DFT results

We ran PBE+D3(BJ) on monoclinic SbGaSe2Te (space group Cm) and found that its ΔHf is -0.28 eV per atom. When tetragonal IrCo2Ga3 (space group P4/mmm) is calculated with DFT (PBEsol), the ΔHf is -0.35 eV per atom. We ran PET-OMAD-S (machine-learned potential) on 3R-TaS2 (remark: doubtful: it includes the strain energy of another functional's geometry) and found that its ΔHf is -1.12 eV per atom. In the lab, TaS2 (phase not stated) shows a formation enthalpy of -354 kJ/mol, or -1.223 eV/atom (298.15 K). When Ca2Pb3SnSb2 (space group P-4m2) is calculated with DFT (r2SCAN) (remark: doubtful: it includes the strain energy of another functional's geometry), the ΔHf is -0.40 eV per atom. We ran PET-OMat-S (machine-learned potential) on trigonal HfSSe (space group P3m1) (remark: doubtful: it includes the strain energy of another functional's geometry) and found that its ΔHf is -1.44 eV per atom. We ran SevenNet-l3i5+D3(BJ) (machine-learned potential) on Rb2TaNbO6 (space group I4mm) and found that its ΔHf is -2.53 eV per atom. We ran PET-OMat-S (machine-learned potential) on orthorhombic Cu2GeSe3 (space group Imm2) and found that its ΔHf is -0.24 eV per atom. When it is measured, the formation enthalpy is -173.9 kJ/mol (298 K, EMF). When a two-dimensional (2D) nanosheet of monoclinic HfZrS4 (space group P2/m) (1 layer) is calculated with vdW-DF-cx (remark: doubtful: it includes the strain energy of another functional's geometry), the ΔHf is -1.73 eV per atom. When rhombohedral VGe2Sb (space group R3m) is calculated with DFT (LDA), the ΔHf is 0.20 eV per atom. When triclinic MgCdHg3ZnTe6 (space group P1) is calculated with DFT (r2SCAN) (remark: doubtful: it includes the strain energy of another functional's geometry), the ΔHf is -0.43 eV per atom. We ran vdW-DF-cx on monoclinic Co2AgCu (space group Cm) (remark: doubtful: it includes the strain energy of another functional's geometry) and found that its ΔHf is 0.34 eV per atom. When rhombohedral HfZrTi2N4 (space group R-3m) is calculated with DFT (PBE), the ΔHf is -1.71 eV per atom. We ran DFT (PBEsol) on ilmenite-type ZnSnO3 (remark: doubtful: it includes the strain energy of another functional's geometry) and found that its ΔHf is -1.58 eV per atom. When monoclinic Al2InP2As (space group Cm) is calculated with PBE+D3, the ΔHf is -0.47 eV per atom. When orthorhombic Cs2PO3F (space group Pnma) is calculated with DFT (LDA) (remark: doubtful: it includes the strain energy of another functional's geometry), the ΔHf is -2.69 eV per atom. We ran PW91 on Ge3N4 (space group P31c) (remark: doubtful: it includes the strain energy of another functional's geometry) and found that its ΔHf is -0.04 eV per atom. Measurements on Ge3N4 (phase not stated) find a formation enthalpy of -61.9 kJ/mol (298 K). We ran MACE-MPA-0 (machine-learned potential) on cubic EuS (space group Fm-3m) and found that its ΔHf is -2.17 eV per atom. When it is measured, the formation enthalpy is -106.7 kcal/mol (298 K). When B3N2As (space group C2/m) is calculated with DFT (LDA) (remark: doubtful: it includes the strain energy of another functional's geometry), the ΔHf is -0.63 eV per atom. We ran DFT (PBE) on trigonal BaSr2Sn3O9 (space group P-3m1) and found that its ΔHf is -2.17 eV per atom. We ran SevenNet-l3i5 (machine-learned potential) on Ag3Al4 (space group I4/mmm) and found that its ΔHf is -0.03 eV per atom. When a two-dimensional (2D) nanosheet of rhombohedral ZnIn2S4 (1 layer) is calculated with PBE+D3, the ΔHf is -0.62 eV per atom. When wurtzite MgSe (space group P63mc) is calculated with PET-MAD-S 1.6 (machine-learned potential), the ΔHf is -1.47 eV per atom. Experiment gives MgSe (Fm-3m) a formation enthalpy of -293 kJ/mol, or -1.52 eV/atom (powder, tabulated experimental enthalpy). When tetragonal HfZr3O8 (space group P-42m) is calculated with SevenNet-0 (machine-learned potential), the ΔHf is -3.39 eV per atom. We ran DFT (LDA) on tetragonal KBiF6 (space group P42/mcm) (remark: doubtful: it relaxed to a cell whose proportions differ from the given one's by over 8%) and found that its ΔHf is -2.34 eV per atom.